DFT results

Task: estimate the r2SCAN+rVV10 result for CaCN2 (R-3m).
Answer: ρ 2.32 g cm⁻³ and E_coh 5.94 eV/atom
As measured, CaCN2 (R-3m) has a density of 2.29 g/cm³ (trigonal, 293 K).

Task: estimate the vdW-DF-cx result for SeTa2 (P4/nmm).
Answer: volume 18.5 Å³/atom
When it is measured, the volume is 18.67 Å³/atom (diffraction).